DFT results

Task: estimate the r2SCAN+SOC result for TiPtAg [P4/nmm, tetragonal].
Answer: formation energy -0.55 eV per atom

Q: What does LDA give for MgScZnPt [P4mm, tetragonal]?
A: The D(E) averaged from about 0.2 eV below to about 0.2 eV above E_F is 0.525 states/eV per atom.

Q: What does PBEsol give for ordered AgGaSe0.5Te1.5 [C2, monoclinic] (remark: doubtful: the gap is so narrow that the bands may be inverted)?
A: The electron effective mass is 0.04 m_e.

Task: estimate the r2SCAN+rVV10 result for orthorhombic GeS [Pnma, orthorhombic] (under uniaxial strain of -0.8% in the [001] direction) (remark: without LO-TO splitting).
Answer: highest phonon wavenumber at q = 0 (without LO–TO splitting) 336 1/cm

Task: estimate the LDA result for ordered Mo0.25W0.75S3 [P4, tetragonal] (remark: doubtful: it includes the strain energy of another functional's geometry).
Answer: energy relative to the composition-weighted average of WS3 and MoS3 in their P4/ncc forms -0.117 meV per atom

Task: estimate the B3LYP result for Cu2GeSSe2 [Cmc2_1, orthorhombic].
Answer: calculated electronic band gap 1.26 eV

Task: estimate the LDA result for CdI2-type GeI2 (under biaxial strain of +0.75% in the (0001) plane).
Answer: energy relative to the unstrained structure 0.524 meV per atom and mean in-plane normal stress in the tension-positive convention 0.371 GPa

Task: estimate the PBEsol result for SrSn2Te3 [P-3m1, trigonal].
Answer: mean atomic volume 33.1 Å³ per atom

Task: estimate the GFN1-xTB (tight binding) result for Al4NPAs2 [I-4].
Answer: mean atomic volume 18.6 Å³ per atom

Q: What does PBEsol give for TiTaC2 [P4mm, tetragonal]?
A: The resistivity ρ at 300 K is 16.0 μΩ·cm.

Task: estimate the AM05 result for Ag3VSe4 [P-43m, cubic].
Answer: hole conductivity effective mass (directional harmonic mean) 0.589 m_e

Q: What does r2SCAN give for LaCeIr2Ga6 [Amm2] (+2% biaxial strain in the (001) plane)?
A: The cell length a is 6.192 Å, the unit-cell parameter b is 6.195 Å, the lattice constant c is 10.30 Å, the ρ is 9.089 g/cm^3, the average distance from each atom to its closest neighbor is 2.599 Å and the min. La–1NN distance is 3.244 Å.

Task: estimate the r2SCAN result for ordered BeSn0.5Si0.5As2 [I-4, tetragonal] (under biaxial strain of +0.8% in the (110) plane).
Answer: lowest Γ-point phonon frequency excluding acoustic modes (imaginary reported as negative) 101.4 1/cm

Task: estimate the PBEsol result for Ba2GeSe4 [Ama2, orthorhombic] (under biaxial strain of -2.4% in the (001) plane).
Answer: mean atomic volume 30.4 Å³ per atom
When unstrained Ba2GeSe4 (P21/m) is measured, the volume is 30.72 Å³/atom (diffraction).

Task: estimate the HSE12 result for KLiTlSb [R3m, rhombohedral] (using the RbLiTlSb cell parameters).
Answer: calculated lowest direct bandgap 1.372 eV

Q: What does optB86b-vdW give for B2Cl3I3 [Pm] (at 4.5 GPa)?
A: The mean atomic volume is 25.0 Å³ per atom.

Q: What does WC give for wurtsalt ZnZrN2 [P3m1]?
A: The calculated lowest direct bandgap is 2.668 eV.

Task: estimate the HSE12s result for Sr2RuAlO6 [Fm-3m, cubic] (under biaxial strain of +0.5% in the (001) plane) (remark: not the ground state).
Answer: lowest Γ-point phonon frequency excluding acoustic modes (imaginary reported as negative) 50.56 1/cm

Q: What does PBEsol give for ZnYSn2 [I4/mmm, tetragonal]?
A: The D(E) averaged from about 0.2 eV below to about 0.2 eV above E_F is 0.382 states/eV per atom, the mean Fermi speed is 8.270 10⁵ m/s, the shear modulus (VRH average) is 42.89 GPa, the Young's modulus (Voigt–Reuss–Hill average) is 106.7 GPa, the C11 is 107.6 GPa and the C12 is 60.11 GPa.

Q: What does TASK give for CdBe2Zn2Se5 [R3m]?
A: The electron effective mass is 0.20 m_e.

Task: estimate the PET-OMat-S (machine-learned potential) result for Ta2Se3 [P21/m] (-1% biaxial strain in the (010) plane).
Answer: energy relative to the unstrained structure 1.859 meV per atom and mean in-plane normal stress in the tension-positive convention -1.507 GPa

Task: estimate the MACE-MPA-0 (machine-learned potential) result for ordered Sn0.375Ge0.375Si0.25 [P3m1, trigonal].
Answer: C44 19.82 GPa, Voigt-Reuss-Hill Poisson ratio ν_VRH 0.324, Vickers hardness predicted by an empirical model 3.506 GPa, longitudinal acoustic velocity (polycrystalline average) 4.267 km s⁻¹, isotropic aggregate V_S 2.178 km s⁻¹ and elastic-constant Debye temperature T_D 243.0 K

Q: What does MACE-MPA-0 (machine-learned potential) give for YScNb2O8 [I-4, tetragonal]?
A: The formation energy is -3.18 eV per atom.

Task: estimate the PBEsol result for AgPtNiZn [I-4m2] (on the lattice of MgPtNiZn).
Answer: direction-averaged ρλ 9.118 10⁻¹⁶ Ω m², basal-plane ρλ 9.732 10⁻¹⁶ Ω m² and product of resistivity and electron mean free path along the c direction 8.096 10⁻¹⁶ Ω m²